Simulation summary

[DFT-r2SCAN] CsPbAs in R3m, no. 160: electron band mass = 0.70 m_0
[DFT-r2SCAN] NiAs-type scandium monotelluride in P6_3/mmc, no. 194: mean atomic volume = 25.8 A^3/atom
[PET-OMat-S (machine-learned potential)] ordered Sc0.5In0.5N in P-42_1m, no. 113, 2 + 2 superlattice: VRH shear modulus G = 35.34 GPa, isotropic Young's modulus in the Voigt–Reuss–Hill (VRH) scheme = 96.12 GPa, Poisson's ratio (Voigt–Reuss–Hill average) = 0.360, longitudinal sound speed in the polycrystalline material = 5.760 km s⁻¹, transverse sound velocity vt of the polycrystalline aggregate = 2.693 km s⁻¹, Debye temperature from elastic constants = 358.2 K
[RPA@r2SCAN] TiNi2SiGe in I4mm, no. 107, 1 + 1 superlattice: formation energy = -0.44 eV atom⁻¹
[DFT-HSE06] TiIr in P4/mmm: density of states within about 0.4 eV of the Fermi energy = 0.577 states/eV per atom
[MS1] Zr2FeZn in P4/mmm, no. 123: density of states within about 0.4 eV of the Fermi energy = 0.639 states/eV per atom, spin polarisation in the vicinity of the Fermi level = 13.25 %, largest atomic spin magnetic moment = 1.461 μB
[DFT-r2SCAN] Mg4RhNiAuAg in P3m1, 3 + 3 superlattice: density = 7.381 g cm⁻³, mean nearest-neighbour (NN) spacing = 2.670 Å, unit-cell parameter a = 4.464 Å, c-axis lattice parameter = 22.04 Å, average nearest-neighbor distance around Au (CN = 14) = 2.954 Å, average nearest-neighbor distance around Ni (CN = 14) = 2.893 Å
[DFT-r2SCAN] Ni3Sb in Pm-3m, no. 221: mean atomic volume = 12.6 A^3/atom; vs experiment: Ni3Sb (Pmmn): volume 13.02 Å³/atom (diffraction)
[PET-OMat-S (machine-learned potential)] CaRhGeN in P4/nmm, no. 129: K0 = 104 GPa
[DFT-HSE06] B2 PdAl in Pm-3m, no. 221: K0 = 167 GPa
[HSEsol] Cu2GeSSe2 in Cmc21: strong-absorption onset (α = 10 μm⁻¹) = 1.606 eV, reflectivity R(λ = 589 nm) = 29.02 %, refractive index at 589 nm = 3.067, imaginary part of the refractive index at 589 nm = 0.862, refractive index at 193 nm = 2.199, imaginary part of the refractive index at 193 nm = 1.359
[PBEsol+DMFT] PdNi3Ge2 in P4mm, no. 99: largest persistent d-electron local moment in the paramagnet = 0.027 μB, largest instantaneous d-shell magnetic moment = 0.987 μB, m*/m_band = 1.195
[MACE-MPA-0 (machine-learned potential)] FePtNi in P-6m2, no. 187: mean atomic volume = 13.1 A^3/atom
[DFT-r2SCAN] W2IrPt5 in Amm2, no. 38: mean atomic volume = 15.2 A^3/atom
[TM] HfPdRuCu in P4/mmm, no. 123, 2 + 2 superlattice: formation energy = -0.45 eV atom⁻¹
[DFT (LDA)] TiN in P-62m (remark: doubtful: it includes the strain energy of another functional's geometry): formation energy = -1.99 eV atom⁻¹; vs experiment: TiN (fcc metal lattice, Fm-3m): formation enthalpy -337.9 kJ/mol (298 K)
[PET-OMat-S (machine-learned potential)] B4SbAsP2 in Pm, no. 6, 2 + 2 superlattice: formation energy = -0.03 eV atom⁻¹
[rSCAN] PdCd4Au2 in P-4m2, no. 115: density of states within about 0.4 eV of the Fermi energy = 0.320 states/eV per atom
[DFT-r2SCAN] ordered BaMg0.75Cd0.25 in Im-3m, no. 229: density of states within about 0.4 eV of the Fermi energy = 0.911 states/eV per atom
[LAK] ordered GeSe0.25S0.25Te0.5 in Pm, no. 6, 1 + 1 superlattice (remark: doubtful: the gap is so narrow that the bands may be inverted): direction-averaged hole mass mh (harmonic mean) = 0.280 m_0
[MACE-MPA-0 (machine-learned potential)] Cr2Ir2CoNi in Pm, no. 6, 1 + 1 superlattice: K0 = 245 GPa
[DFT-HSE06] ordered Cs0.5Rb0.5Mg0.5Cd0.5Sb in Pmm2, no. 25, 1 + 1 superlattice: transverse sound velocity vt of the polycrystalline aggregate = 1.605 km s⁻¹, Debye temperature from elastic constants = 160.5 K
[PET-OMat-S (machine-learned potential)] WCo4Cu in F-43m, no. 216: mean atomic volume = 11.6 A^3/atom
[DFT (LDA)] Hf2Ni8AgHg in P-4m2, 1 + 1 superlattice (remark: doubtful: it includes the strain energy of another functional's geometry): formation energy = -0.40 eV atom⁻¹